2H-SnS2 (P-3m1), at 1.5 GPa by PBE+D3(BJ) -> total (electronic + ionic) dielectric constant 16.2; vs lab value: SnS2 (P-3m1) at ambient pressure: static permittivity = 17.8 (in the basal plane, infrared reflectivity)
Sn3N4 (tritin tetranitride) (#220) by PBE -> Voigt–Reuss–Hill shear modulus 35.49 GPa, Young's modulus E in the Hill approximation 91.02 GPa, single-crystal elastic constant C11 90.07 GPa, single-crystal elastic constant C12 59.56 GPa, single-crystal elastic constant C44 61.75 GPa; vs lab value: Sn3N4 (γ, spinel, Fd-3m): shear modulus = 64 GPa (nanoindentation)
MnBaSb2 (#139), +1.5% strain along [110], no Poisson relaxation by r2SCAN -> total magnetic moment per atom 0.00 μB per atom
hexagonal NiMnGe (#194), uniaxial strain ∥ [1-100]: -3% by PBE -> density of electronic states g(E) within roughly 0.2 eV on either side of the Fermi level 0.696 states/eV per atom, spin polarization around the Fermi energy -16.13 %, highest spin magnetic moment among all atomic sites 2.824 Bohr magnetons, total energy per atom referenced to zero strain 7.945 meV atom⁻¹, uniaxial stress (+ tensile, − compressive) -6.585 GPa
Ca2SrF6 (#139) by LDA -> Voigt–Reuss–Hill shear modulus 45.19 GPa, Young's modulus E in the Hill approximation 118.0 GPa, single-crystal elastic constant C11 157.6 GPa, single-crystal elastic constant C12 78.21 GPa, single-crystal elastic constant C13 65.05 GPa
delta′-niobium(III) nitride by optB86b-vdW -> volume 10.6 Å3/atom; vs lab value: volume = 10.55 Å³/atom (diffraction)
NbC (columbium carbide) (#187) by PBEsol -> Debye temperature derived from elastic moduli 550.8 K; vs lab value: NbC (NaCl type, Fm-3m): Debye temperature = 637 K (298 K, diffraction, X-ray Debye-Waller factors)
GeSi2N4 (#6), uniaxial strain ∥ [001]: -1% by PET-OMAD-S+D3(BJ) (machine-learned potential) -> volume 10.9 Å3/atom
Ga2NP (#187) by PBE+D3(BJ) (remark: doubtful: it relaxed to a cell whose proportions differ from the given one's by over 8%) -> ΔEf 0.37 eV per atom
Ni9PtFeMn (#99), biaxially strained by +1% in the (110) plane by SevenNet-0 (machine-learned potential) -> total energy per atom referenced to zero strain 2.083 meV atom⁻¹, half-trace of the in-plane stress tensor (compression negative) 2.909 GPa
PtSn2S4Se2 (#156), at 4 gigapascals by LDA -> calculated bandgap energy 0.00 eV
WSSe, two-dimensional (2D) nanosheet by PBE -> calculated lowest direct band-gap energy E_dir 1.712 eV
Li2TaNbO6 (R-3), +3.38% shear strain between [11-20] and [1-100] by HSE06@PBE (remark: doubtful: the k-points may have missed a band edge, or a crossing of bands) -> calculated bandgap energy 4.70 eV
InB5N6 (#187) by PBE+D3(BJ) -> volume 11.3 Å3/atom
SrTiO3 (R3m), +2.25% biaxial strain in the (11-20) plane by GW (G0W0@PBE) (remark: doubtful: the cells may differ in a second way, such as a distortion that only some of them made, so their differences needn't come from the stated change) -> calculated lowest direct band-gap energy E_dir 4.486 eV; vs lab value: unstrained SrTiO3 (Pm-3m): smallest direct gap = 3.85 eV (spectroscopic ellipsometry at room temperature)
fluorite-type nickel disilicide, uniaxial strain ∥ [001]: +1.2% by PBEsol -> volume 13.1 Å3/atom; vs lab value: unstrained NiSi2 (Fm-3m): volume = 13.17 Å³/atom (diffraction)